DFT results

PBEsol gives AlNbO4 (Cmmm) a directional harmonic mean hole mass ⟨1/m$_h$*⟩⁻¹ of 1.640 m_0.
PBEsol predicts that a (101) film of BaCu2As2 (about 8 Å thick (on the ordered crystal's own axes), with Sb for the outermost As) has a computed bandgap of 0.00 eV.
PBE predicts that the (11$\bar{2}$0) omega-titanium surface (t$_{film}$ = 11.4 Å) has an average nearest-neighbor distance of 2.669 angstrom, a geometric slab thickness excluding atomic radii of 9.054 angstrom and a minimum atomic pair distance r$_{min}$ of 2.583 angstrom.
MACE-MPA-0 (machine-learned potential) gives a neutral Vac$_\text{Zn}$ center in trigonal beryllium zinc oxide BeZnO$_2$ (#156) (36-atom supercell, referenced to the pure elements) a defect formation energy of 3.95 eV.
PBE+D3(BJ) predicts that an As$_\text{Se}$ center (next to 3 Nb) in hexagonal niobium molybdenum selenide NbMoSe$_4$ (#187) (dopant: As, 25%) has an average DOS within approximately ±0.4 eV of the Fermi level of 0.558 states/eV per atom.
PBEsol gives trigonal Al$_2$PSb (#156) a computed bandgap of 0.27 eV.
PBE predicts that rhombohedral zinc cadmium tin oxide ZnCdSn$_2$O$_6$ (#146) has an average electron effective mass of 0.16 m_0.
PBEsol gives the (10-11) surface of 3R-CaSi2 (R-3m) (19.4 Å film) a computed bandgap of 0.00 eV. In the lab, bulk CaSi2 (3-layer polytype, R-3m) shows a band gap of 0 eV (metallic, no gap).
PET-OMAD-S (machine-learned potential) predicts that the (001) K2NiF4-type RuBa$_2$O$_4$ surface (#139) (t$_{film}$ = 13.3 Å) has an E$_{surf}$ of 0.44 J/m2.
r²SCAN predicts that the (110) tetragonal Cr$_2$Nb$_2$CN surface (#99) (t$_{film}$ = 6.4 Å) (remark: doubtful) has a work function of 4.00 eV.
rev-vdW-DF2 gives a neutral Mo$_\text{i}$ center in trigonal Mo$_2$S$_2$SeTe (#156) (supercell of 24 atoms) (remark: doubtful: the cells may differ in a second way, such as a distortion that only some of them made, so their differences needn't come from the stated change) a computed ε(lowest unoccupied) − ε(highest occupied) of 0.000 eV.
PBE predicts that a neutral Li$_\text{i}$ center in cubic strontium hafnium molybdenum oxide SrHfMoO$_6$ (#216) (supercell of 36 atoms) (remark: doubtful) has a total magnetization of the cell of 0.188 μB and a largest single-site spin moment (m$_{max}$) of 0.053 μB.
r²SCAN gives a neutral Bi vacancy in tetragonal scheelite BiVO4 (I41/a) (24-atom cell, from the pure elements) a defect formation energy of 7.72 eV.
r2SCAN+D4 gives a 2D slab of monoclinic Sb$_4$Se$_3$Te$_3$ (#6) (2 ML) (remark: doubtful) a VBM depth below vacuum of 5.31 eV.
PBEsol predicts that a neutral Vac$_\text{O}$ center (4-fold site) in rhombohedral indium aluminum oxide InAl$_3$O$_6$ (#146) (supercell of 40 atoms) has a computed widest gap in the density of states around E$_F$ of 2.503 eV and a computed ε(lowest unoccupied) − ε(highest occupied) of 2.503 eV.
WC gives a neutral Vac$_\text{Sn}$ center (site 1 of 4) in trigonal Sn$_2$SiGe$_3$ (#156) (36-atom supercell, referenced to the pure elements) (remark: doubtful: it includes the strain energy of another functional's geometry) a defect formation energy of 1.71 eV.